DFT results

Formula & Space group & System & Method & Remark & Result & experiment \\
\hline
SrAl2S4 & I422 & biaxially strained by +1.6% in the (110) plane & PET-OMat-S (machine-learned potential) & - & strain energy 3.316 meV per atom; avg. in-plane stress (+ = tension) 1.334 GPa & - \\
Sr2Au2MgO2Se2 & I4/mmm & - & DFT (r2SCAN) & - & formation energy -1.72 eV atom⁻¹ & - \\
LiLa2FeO6 & R-3 & - & MACE-MPA-0 (machine-learned potential) & not the ground state; without LO-TO splitting & highest-frequency Γ mode without LO–TO splitting 501 cm-1 & - \\
Li2Mg2AlGaO6 & C2 & - & LAK & doubtful: it includes the strain energy of another functional's geometry & formation energy -2.73 eV atom⁻¹ & - \\
1T-PdSe2 & P-3m1 & under uniaxial strain of +1% in the [0001] direction & DFT (r2SCAN) & without LO-TO splitting & highest-frequency Γ mode without LO–TO splitting 232 cm-1 & unstrained PdSe2 (orthorhombic puckered pentagonal layered, Pbca): highest zone-centre phonon 271.5 cm⁻¹ (300 K, Raman) \\
Au2AgZn4 & R-3m & - & DFT (r2SCAN) & - & density of states within about 0.2 eV of the Fermi energy 0.259 states/eV per atom & - \\
pseudowollastonite-type SrSiO3 & - & biaxially strained by -0.8% in the (100) plane & DFT (PBEsol) & - & lowest optical-branch frequency at the BZ center (negative for an imaginary mode) 86.96 cm-1 & - \\
HfGeTe & P4/nmm & - & DFT (PBEsol) & - & average volume per atom 20.7 Å3/atom & volume 21.22 Å³/atom (diffraction) \\
Cs3KAg2P2 & Pm & - & vdW-DF & - & hole effective mass m_h* harmonically averaged over directions 1.806 m_e & - \\
CaCrMnP2 & I-4m2 & +3% (100) biaxial strain, out-of-plane dimension fixed & PET-OMat-S (machine-learned potential) & without LO-TO splitting & highest-frequency Γ mode without LO–TO splitting 379 cm-1 & - \\
Cu2Al3 & P-3m1 & - & MACE-MPA-0 (machine-learned potential) & - & formation energy -0.17 eV atom⁻¹ & - \\
ZrTaTi2Ge2 & P4mm & - & DFT (PBEsol) & without LO-TO splitting & highest-frequency Γ mode without LO–TO splitting 356 cm-1 & - \\
wurtzite CdS & - & biaxially strained by +1.5% in the (0001) plane & PBEsol on HSE06 bands + SOC & - & isotropically averaged electron mobility μ_e at 300 K 364.9 cm2/V·s; 300 K electron mobility averaged within the strain plane 373.8 cm2/V·s; cross-plane electron mobility (normal to the strained plane, 300 K) 347.0 cm2/V·s; one-third of the trace of the hole mobility tensor at 300 K 27.03 cm2/V·s; 300 K average hole mobility in the plane of the applied strain 20.45 cm2/V·s; hole mobility perpendicular to the strained plane at 300 K 40.18 cm2/V·s & unstrained CdS (P63mc): electron mobility 250 cm²/(V s) (295 K), hole mobility 0.005 m²/(V s) (300 K, pure) \\
BeCd3STe3 & P3m1 & - & hybrid DFT (HSE06) & - & average volume per atom 29.9 Å3/atom & - \\
NbCrCo & Imma & pressure: 6 GPa & hybrid DFT (HSE06) & without LO-TO splitting & highest-frequency Γ mode without LO–TO splitting 344 cm-1 & - \\
MgWCl6 & R-3 & - & MACE-MPA-0 (machine-learned potential) & - & formation energy -1.24 eV atom⁻¹ & - \\
ScTaO4 & C2/m & - & DFT (r2SCAN) & - & m_e* 0.94 m_e & - \\
HfSn3S3Se5 & P3m1 & under uniaxial strain of +0.5% in the [11-20] direction & SCAN & - & computed lowest direct bandgap 1.130 eV & - \\
CaLaPdAu & Amm2 & - & TPSS & - & density of states within about 0.2 eV of the Fermi energy 0.649 states/eV per atom; avg. Fermi velocity v_F 4.356 10⁵ m/s & - \\
α′-Ag3In & Pm-3m & - & HISS & - & computed energy gap 0.00 eV & - \\
Zr2N & P-3m1 & - & SevenNet-0 (machine-learned potential) & - & energy difference ΔE with respect to the P42/mnm phase -27.38 meV per atom & - \\
MoV2TaC4 & R3m & - & optB88-vdW & - & density of states within about 0.2 eV of the Fermi energy 0.445 states/eV per atom & - \\
Al3NPAs & Imm2 & - & hybrid DFT (HSE06) & - & computed energy gap 1.22 eV & - \\
cubic TiS2 & Fd-3m & - & TASK & doubtful: the gap is so narrow that the bands may be crossed or inverted & computed lowest direct bandgap 0.098 eV & - \\